Computed values

L12 PdCu₃ in Pm3̄m, +1.5% [110] uniaxial strain, lateral dimensions fixed by PET-OMat-S (machine-learned potential) -> E(ε) − E(0) 2.134 meV/atom, applied uniaxial stress (σ > 0 for tension) 3.455 GPa
orthorhombic YIrGe₂ in Cmcm, under an applied pressure of 6 GPa by HSEsol -> computed VBM–CBM gap 0.00 eV
ZrTiAs2Se2 in C2/m by DFT-LDA -> DOS within ~0.4 eV of EF 0.230 states/eV per atom
cubic Cs₃RhH₆ in Fm3̄m by GAM -> formation energy -0.16 eV/atom
tetragonal NaLiHgTe₂ in I4̄m2 by AM05 (remark: doubtful: the cell is unstable against strain in DFT) -> single-crystal elastic constant C11 52.34 GPa, single-crystal elastic constant C12 7.05 GPa, single-crystal elastic constant C13 12.11 GPa, single-crystal elastic constant C33 54.77 GPa, single-crystal elastic constant C44 -7.68 GPa
Pd8Ga6SnGe in R3, -0.5% biaxial strain in the (0001) plane by r2SCAN meta-GGA -> (0001) out-of-plane strain 0.501 %
β-acetonitrile (C₂H₃N), under an applied pressure of 2 GPa by HSE06+D3 -> cell parameter a 5.676 Å, cell parameter along the b axis 5.008 Å, c lattice constant 7.422 Å, density 1.292 g/cm^3, average distance from each atom to its closest neighbor 1.111 Å, distance from nitrogen to the closest atom in its first coordination shell 1.154 Å; vs lab value: C2H3N (Cmc21): a = 6.187, b = 5.282, c = 7.887 Å (206 K, diffraction, on the paper's own axes)
cubic CoIn₄ in Im3̄m by r2SCAN meta-GGA -> DOS within ~0.2 eV of EF 0.488 states/eV per atom, spin polarization ratio near the Fermi energy -5.14 %, maximum local spin moment 1.315 Bohr magnetons
triclinic C₂₈H₃₀O₂S₂ in P1̄, under an applied pressure of 3 GPa by rVV10 (remark: doubtful: the cell isn't fully relaxed; without LO-TO splitting) -> top zone-centre optical mode 3150 1/cm
monoclinic Hg₂Mg₄S₂Te₃Se in Cm by HSE06 hybrid DFT -> computed minimum direct band gap 1.088 eV
orthorhombic gallium(II) sulfide (GaS) in Cmcm by DFT-LDA (remark: doubtful) -> electron effective mass m* 0.18 m0
orthorhombic iron disilicide (FeSi₂) in Cmce, under an applied pressure of 6 GPa by r²SCAN+rVV10 -> average volume per atom 11.8 Å^3/atom; vs lab value: FeSi2 (Cmce) at ambient pressure: volume = 12.54 Å³/atom (diffraction)